DFT-LDA run on SrHgSi (P63/mmc), +0.8% uniaxial strain along [0001] finished: V/N = 24 A^3/atom
DFT-LDA run on AuBr3 (P-1, #2), at 4.5 GPa finished: V/N = 23 A^3/atom [measured: AuBr3 (P21/c) at ambient pressure: volume = 30.66 Å³/atom (diffraction)]